Simulation summary

Crystal & Space group & System & Method & Remark & Result & expt. \\
\hline
CGeHfZr & P-6m2 & - & HSE06 & - & atomic volume 16.1 A^3/atom & - \\
AsCdPSn & R3m & - & PBEsol & - & atomic volume 26.6 A^3/atom & - \\
Al$_{6}$Cd$_{2}$W$_{3}$Zn & Fmmm & - & LDA & doubtful: it includes the strain energy of another functional's geometry & ΔH$_{mix}$ relative to WZnAl$_{2}$ (I4/mmm) and WCdAl$_{2}$ (I4/mmm) 10.71 meV/atom & - \\
AlInO$_{3}$ & R3m & -2.4% biaxial strain parallel to (11-20) & LDA & - & calculated minimum direct band gap 2.567 eV & - \\
CoGaGe & P4/nmm & - & LDA & - & density of states within about 0.4 eV of the Fermi energy 0.619 states/eV per atom; near-E$_{F}$ spin polarization 0.39 %; largest local magnetic moment (spin contribution) 0.164 μ_B & - \\
AgMg2GaSe4 & I-42m & - & WC & - & calculated minimum direct band gap 1.262 eV & - \\
delta-gallium selenide & - & - & evGW0@r2SCAN & - & calculated minimum direct band gap 2.223 eV & GaSe (P63mc): band gap 3.0 eV (film, 2 layers, 77 K, scanning tunnelling spectroscopy) \\
ZrRuIrAl & F-43m & - & r2SCAN & - & formation enthalpy -0.98 eV/atom & - \\
iron monoaluminide (FeAl) & Imma & (001) in-plane biaxial strain of +3%, no out-of-plane cell relaxation & PET-OMat-S (machine-learned potential) & without LO-TO splitting & maximum zone-center phonon frequency (no LO-TO splitting) 348 cm⁻¹ & - \\
ZrPt8 & I4/mmm & on the lattice of WPt8 & HSE06 & - & density of states within about 0.2 eV of the Fermi energy 0.682 states/eV per atom & - \\
AlB$_{2}$N$_{2}$P & I-4m2 & at 5 gigapascals & LDA & - & calculated minimum direct band gap 1.291 eV & - \\
kesterite copper zinc germanium sulfide & I-4 & (100) in-plane biaxial strain of +3%, no out-of-plane cell relaxation & PET-OMAD-S+D3(BJ) (machine-learned potential) & without LO-TO splitting & maximum zone-center phonon frequency (no LO-TO splitting) 345 cm⁻¹ & - \\